{"formula": "B20 RuGe", "case": "start: r²SCAN", "expt.": "band gap 0.15 eV (B20 cubic, ceramic, electrical resistivity)", "xc": "GW (G0W0@r2SCAN)", "calculated energy gap [eV]": 0.29}
{"formula": "Sb2OS2", "sg": "P4/nmm", "xc": "HSE06", "calculated energy gap [eV]": 0.47}
{"formula": "Sr6ScAl(BO3)6", "sg": "R-3", "xc": "DD-r2SCANH with spin-orbit coupling", "calculated energy gap [eV]": 8.86}
{"formula": "MnAu12Zn3", "sg": "P-6m2", "xc": "r2SCAN", "calculated energy gap [eV]": 0.00}
{"formula": "Ti2Ta3B6", "sg": "Amm2", "xc": "r2SCAN", "calculated energy gap [eV]": 0.00}
{"formula": "KClO4", "sg": "Pnma", "expt.": "band gap 6.0 eV (approximate value)", "xc": "an optimally tuned hybrid", "calculated energy gap [eV]": 11.09}
{"formula": "Ti3C2N", "sg": "Immm", "xc": "PBEsol", "calculated energy gap [eV]": 0.00}
{"formula": "SrHfO3", "sg": "Pnma", "expt.": "SrHfO3 (Pnma): band gap 6.1 eV (film, spectroscopic ellipsometry)", "xc": "DD-RSH-CAM with spin-orbit coupling", "calculated energy gap [eV]": 7.18}
{"formula": "BaPb(BO3)2", "sg": "R-3", "xc": "DD-r2SCANH with spin-orbit coupling", "calculated energy gap [eV]": 4.86}
{"formula": "MgZn3Sb3", "sg": "R-3", "xc": "r2SCAN+rVV10", "calculated energy gap [eV]": 0.00}
{"formula": "MgAl2SnN4", "sg": "Pmn21", "xc": "HSE06", "calculated energy gap [eV]": 3.61}
{"formula": "Sc2TeO6", "sg": "P321", "xc": "HSE06", "calculated energy gap [eV]": 4.98}